{"formula": "cubic barium zirconium oxide", "expt.": "volume = 14.73 Å³/atom (diffraction)", "xc": "DFT-r2SCAN", "volume [Å³/atom]": 14.9}
{"formula": "C14 LaOs2", "xc": "DFT (LDA)", "net magnetic moment [μB/atom]": 0.00}
{"formula": "RbPSe6", "sg": "Pca21", "expt.": "a = 11.776, b = 6.858, c = 11.46 Å (293 K, diffraction, on the paper's own axes)", "xc": "HSE06+D3", "lattice constant a [Å]": 11.597, "lattice constant b [Å]": 6.727, "lattice constant c [Å]": 11.101}
{"formula": "lanthanum hexaboride", "sg": "Pm-3m", "case": "r²SCAN-relaxed geometry", "xc": "DFT-HSE06", "computed band gap [eV]": 0.00}
{"formula": "spinel cobalt(II) chromite", "xc": "revPBE", "electronic permittivity": 10.7}
{"formula": "Ni3(BO3)2", "sg": "Pnnm", "xc": "HSE06+D3", "remark": "D3 may have made this false", "computed band gap [eV]": 4.92}
{"formula": "CdI2-type titanium(II) chloride", "xc": "DFT-PBE", "volume [Å³/atom]": 24.3}
{"formula": "B2 LuIr", "sg": "Pm-3m", "xc": "HSE06+D3", "spin moment of Ir [μB]": 0.00}
{"formula": "cubic strontium dichloride", "expt.": "shear modulus = 14.34 GPa (fluorite, 300 K, Hill average of single-crystal constants, pulse ultrasonic elastic constants), Poisson's ratio = 0.327 (fluorite, 298 K, Hill average of single-crystal constants, Brillouin scattering elastic constants), C12 = 16 GPa (fluorite, single crystal, 300 K, ultrasonic), C44 = 9.45 GPa (fluorite, single crystal, 300 K, ultrasonic)", "xc": "DFT-r2SCAN", "isotropic shear modulus [GPa]": 14.8, "isotropic Young's modulus [GPa]": 39.2, "isotropic Poisson's ratio": 0.327, "elastic constant C12 [GPa]": 19.5, "elastic constant C13 [GPa]": 19.5, "elastic constant C44 [GPa]": 9.6}
{"formula": "PrLuSe3", "sg": "Cmcm", "xc": "revPBE", "formation energy [eV/atom]": -1.80}
{"formula": "CuSCN", "sg": "Pbca", "case": "on the r2SCAN structure", "expt.": "CuSCN (β, R3m): optical gap = 3.6 eV (p-type, absorption edge at 345 nm, diffuse reflectance)", "xc": "LC-ωPBE", "computed band gap [eV]": 8.65}
{"formula": "Zr2Co", "sg": "I4/mcm", "expt.": "a = 6.36, c = 5.509 Å (polycrystal, powder XRD)", "xc": "optB88-vdW", "lattice constant a [Å]": 6.297, "lattice constant c [Å]": 5.510}
{"formula": "rock salt indium(II) telluride", "xc": "vdW-DF-cx", "remark": "the same as its TO mode, since it is a metal in this method", "LO phonon at Γ [cm⁻¹]": 91.5}
{"formula": "tungsten tetraboride", "sg": "P63/mmc", "xc": "r²SCANh", "isotropic shear modulus [GPa]": 236, "isotropic Young's modulus [GPa]": 566, "isotropic Poisson's ratio": 0.198, "elastic constant C11 [GPa]": 595, "elastic constant C12 [GPa]": 126, "elastic constant C13 [GPa]": 101}
{"formula": "K2ZnSn2Se6", "sg": "P4/ncc", "case": "on the r2SCAN+rVV10 structure", "xc": "HSE06 with spin-orbit coupling", "computed least direct gap [eV]": 2.42}
{"formula": "rock-salt CaS", "sg": "Fm-3m", "expt.": "formation enthalpy = -482 kJ/mol (cubic)", "xc": "r²SCANh", "formation energy [eV/atom]": -2.49}
{"formula": "filled skutterudite LaFe4Sb12", "xc": "revPBE", "elastic constant C33 [GPa]": 182, "elastic constant C44 [GPa]": 45.1, "elastic constant C66 [GPa]": 45.1}
{"formula": "InGaO3 II", "expt.": "volume = 11.42 Å³/atom (diffraction)", "xc": "HSEsol", "volume [Å³/atom]": 11.2}
{"formula": "HoNiSb", "sg": "F-43m", "expt.": "volume = 20.46 Å³/atom (diffraction)", "xc": "revPBE", "volume [Å³/atom]": 21.6}
{"formula": "lithium metagermanate", "sg": "Cmc21", "case": "r²SCAN-relaxed geometry", "expt.": "refractive index = 1.73 (orthorhombic, at 589 nm)", "xc": "r²SCAN with independent particles and HSE06's gap, at 589 nm", "refractive index": 1.69, "birefringence": 0.0289}
{"formula": "PdPb2", "sg": "I4/mcm", "xc": "vdW-DF2", "formation energy [eV/atom]": -0.16}
{"formula": "chromium dichloride", "sg": "Pnnm", "expt.": "ordered moment = 3.86 μB (distorted rutile, for Cr)", "xc": "BEEF-vdW", "spin moment of Cr [μB]": 3.40}
{"formula": "orthorhombic lanthanum gallium oxide", "expt.": "volume = 11.74 Å³/atom (diffraction)", "xc": "LAK", "volume [Å³/atom]": 12.2}
{"formula": "dysprosium sesquioxide", "sg": "Ia-3", "expt.": "volume = 15.01 Å³/atom (diffraction)", "xc": "optB86b-vdW", "volume [Å³/atom]": 14.9}